Simulation summary

| Crystal | Symmetry | System | Functional | Remark | Result | measured |
|---|---|---|---|---|---|---|
| LuZnPO | R-3m | -2.4% uniaxial strain along [1-100], other dimensions held | r2SCAN meta-GGA | - | lowest optical phonon at the zone centre (negative if imaginary) 83.16 cm⁻¹ | - |
| hexagonal Hf3In3Al2 | P-62m | - | r2SCAN meta-GGA | - | volume 20.5 Å³/atom | - |
| tetragonal Sr2PtH4 | I4/mmm | +2% biaxial strain in the (001) plane | HSE06 hybrid DFT | without LO-TO splitting | highest zone-center phonon 2056 cm-1 | - |
| PtS2Cl6 | P-1 | at 6 GPa | r2SCAN+D3(BJ) | - | lowest optical phonon at the zone centre (negative if imaginary) 76.85 cm⁻¹ | - |
| trigonal Sn2GeSe3 | P3m1 | +1.6% biaxial strain in the (11-20) plane | MACE-MPA-0 (machine-learned potential) | - | lowest optical phonon at the zone centre (negative if imaginary) 32.58 cm⁻¹ | - |
| orthorhombic NbTi3Si2Ge2 | Pmmm | - | MACE-MPA-0 (machine-learned potential) | - | lowest optical phonon at the zone centre (negative if imaginary) 35.55 cm⁻¹ | - |
| tetragonal BiCuSeO | P4/nmm | at 12 GPa | LDA+SOC | - | calculated smallest direct gap 0.402 eV | - |
| orthorhombic ordered Ga1.5Al0.5PBi | Amm2 | - | DFT (PBEsol) | - | formation energy -0.08 eV/atom | - |
| Na2Li2TiO4 | C2/m | - | r2SCAN meta-GGA | - | mean distance from the Ti site to its 6 nearest neighbours 2.008 Å | - |
| monoclinic BaCa2I4Br2 | C2 | - | HISS | doubtful: it includes the strain energy of another functional's geometry | energy of mixing from BaCa2Br6 and BaCa2I6 in the P-31m structure 2.527 meV/atom | - |
| cubic TaTiFe4 | F-43m | - | GAM | doubtful | density of states within about 0.2 eV of the Fermi level 0.885 states/eV per atom; spin polarisation near the Fermi level 14.72 %; largest spin moment on one atom 2.392 μB | - |
| LaYCu2O6 | R32 | - | DFT-LDA | - | volume 10.7 Å³/atom | - |
| C11b MoGe2 | - | +3% shear strain between [001] and [100] | HSE12 | - | calculated band gap 0.00 eV | unstrained MoGe2 (phase not stated): band gap 0 eV (metallic, no gap) |
| rhombohedral AlSiSe | R-3m | - | r2SCAN+rVV10 | - | hole mass (harmonic mean over directions) 0.406 m_e | - |
| orthorhombic Ti2Rh2Co3Ni | Fmmm | +1.2% uniaxial strain along [001] | HISS | - | density of states within about 0.2 eV of the Fermi level 0.249 states/eV per atom; energy relative to the unstrained cell 1.430 meV/atom; uniaxial stress, positive in tension 3.268 GPa | - |
| CuGaSiO4 | Imma | on the lattice of CuInSiO4 | HSE12s | - | calculated band gap 1.31 eV | - |
| monoclinic Ba2LaNbO6 | C2/m | +1% uniaxial strain along [100] | PET-MAD-S 1.6 (machine-learned potential) | without LO-TO splitting | highest zone-center phonon 744 cm-1 | - |
| CsCl-type ScCo | - | - | HSE06 hybrid DFT | - | formation energy -0.48 eV/atom | - |
| TaHfWMo | F-43m | on the lattice of TaNbWMo | HISS | - | calculated band gap 0.00 eV | - |
| monoclinic YVOSe2 | C2/m | at 5 GPa | HSE06 hybrid DFT | - | magnetic moment 0.40 μB/atom | - |
| HfZr2B2 | C2/m | - | r2SCAN meta-GGA | - | calculated band gap 0.00 eV | - |
| triclinic Na2AgTlBr3Cl3 | P1 | - | PET-OMAD-S (machine-learned potential) | - | volume 26.8 Å³/atom | - |
| tetragonal BaAg2As2 | I4/mmm | - | r2SCAN meta-GGA | - | volume 23.5 Å³/atom | volume 23.02 Å³/atom (295 K, diffraction) |
| tetragonal AgCuPS4 | I-4 | -4.5% biaxial strain in the (001) plane, other dimensions held | DFT (PBEsol) | - | density of states within about 0.2 eV of the Fermi level 0.744 states/eV per atom; energy relative to the unstrained cell 24.07 meV/atom; mean in-plane stress, positive in tension -4.212 GPa | - |